Within rSCAN, HgCaCs2F6 [Fm-3m, no. 225] (remark: doubtful: it includes the strain energy of another functional's geometry) is found to have a ΔE_mix vs. Pm-3m CsHgF3 and Pm-3m CsCaF3 of 1.065 meV/atom.
Within DFT-PBEsol, the (001) surface of PdAg2 [Immm] (17.3 Å film) (remark: doubtful: it includes the strain energy of another functional's geometry) is found to have a surface energy γ of 1.32 J/m².
Within PBE0@PBE, ZnMgSSe (11-20) [P3m1, no. 156] (6.0 Å thin film) is found to have a calculated direct band gap of 4.490 eV.
Ga3CaSi (1 0 0) [I4mm, no. 107] (9.0 Å thin film) was studied in DFT-PBE, where its surface energy γ equals 0.50 J/m².
Co2CaAs2 (1 0 1) [I4/mmm, no. 139] (3.7 Å thin film) was studied in DFT-PBE, where its vacuum work function equals 4.49 eV.
P on the Te site in Hg5S4Te [I-4m2, no. 119] (1-in-5 replacement) was studied in DFT (LDA) (remark: doubtful: it includes the strain energy of another functional's geometry), where its energy of substitution equals 0.73 eV.
Experimentally, In2Ge2O7 (C2/m) has a band gap of 4.43 eV. monoclinic In2Ge2O7 was studied in HSE06@PBE, where its calculated largest spacing between adjacent energy levels near the Fermi level equals 3.754 eV and its calculated HOMO-LUMO gap equals 3.754 eV.
As on the Ge site in Si4Ge3C [P-43m, no. 215] (1-in-12 replacement) was studied in DFT-PBE (remark: doubtful), where its mean density of states in a window of roughly ±0.4 eV centred on EF equals 0.132 states/eV per atom.
When SnCdP2 (chalcopyrite, I-42d) is measured, the electron affinity is 4.41 eV. Within optB88-vdW, SnCdP2 chalcopyrite (1 1 0) (4.2 Å thin film) is found to have an electron affinity χ of 4.36 eV.
Within GFN1-xTB (tight binding), W4Se7Te [P3m1] is found to have a calculated largest spacing between adjacent energy levels near the Fermi level of 0.856 eV and a calculated HOMO-LUMO gap of 0.856 eV.
In experiments on bulk Mo0.5Ru0.5 (alloy), the band gap is 0 eV (a metal, no gap). Within optB88-vdW, RuMo (11-20) [P-6m2, no. 187] (8.2 Å thin film) is found to have a calculated band gap Eg of 0.00 eV.
Within SevenNet-0+D3(BJ) (machine-learned potential), a neutral O vacancy (site 3 of 4) in ZnSiO3 [Imm2] (30-atom cell, from the pure elements) is found to have a formation energy of 6.59 eV.
Measurements on bulk HfO2 (monoclinic, P21/c) find a smallest direct gap of 5.61 eV (powder, 300 K, diffuse reflectance). Within HSE06@PBE, monoclinic HfO2 (0 1 0) (5.2 Å thin film) is found to have a calculated direct band gap of 3.432 eV.
Al5CoMoTi [P4/mmm, no. 123] was studied in DFT (LDA), where its mean density of states in a window of roughly ±0.4 eV centred on EF equals 0.749 states/eV per atom.
As measured, bulk V (Im-3m) has a band gap of 0 eV (a metal, no gap). bcc V (1 1 0) (8.5 Å thin film) was studied in DFT-PBE, where its calculated band gap Eg equals 0.00 eV.
CoFeB2 [Pmc2_1, no. 26] was studied in DFT-PBEsol, where its magnetization M equals 0.28 μ_B/atom.